Simulation summary

## alpha-KHF2 [I4/mcm]
DFT (PBE) results
unit cell dimension a: 5.742 Å
c: 6.907 Å
density: 2.278 g/cc
mean nearest-neighbour distance: 1.566 Å
shortest H nearest-neighbour distance: 1.152 Å
longest H bond length in the first coordination shell: 1.152 Å
observed: a = 5.67, c = 6.81 Å (tetragonal), density = 2.36 g/cm³

## AgTiS2 [C2/m]
MACE-MPA-0 (machine-learned potential) results
compression modulus: 54 GPa

## RbKNb2O6 [P4/mmm], +0.8% uniaxial strain along [001]
DFT (PBEsol) results
volume: 12.9 A^3/atom

## LaAlPb [I41md]
DFT (PBE) results
volume: 28.5 A^3/atom

## BiSbSe2Te [R3m], -1.2% biaxial strain in the (0001) plane
PBE+D3(BJ) results
volume: 28.6 A^3/atom

## La4BiSb [Cmmm]
r2SCAN+SOC results
DOS within ~0.4 eV of EF: 1.043 states/eV per atom

## CdMnS2 [Cm], with the lattice vectors of CdZnS2
vdW-DF-cx results
calculated band-gap energy: 0.39 eV
observed: unstrained Mn0.5Cd0.5S (alloy): optical gap = 2.24 eV (powder, direct-gap plot, (αhν)^2, diffuse reflectance Tauc plot)

## A15 Nb3Sn [Pm-3n]
DFT (r2SCAN) results
heat of formation: -0.22 eV/atom
observed: NbSn0.3333 (alloy, Pm-3n): formation enthalpy = -21.59 kJ/mol (298 K, Knudsen effusion mass spectrometry at high temperature)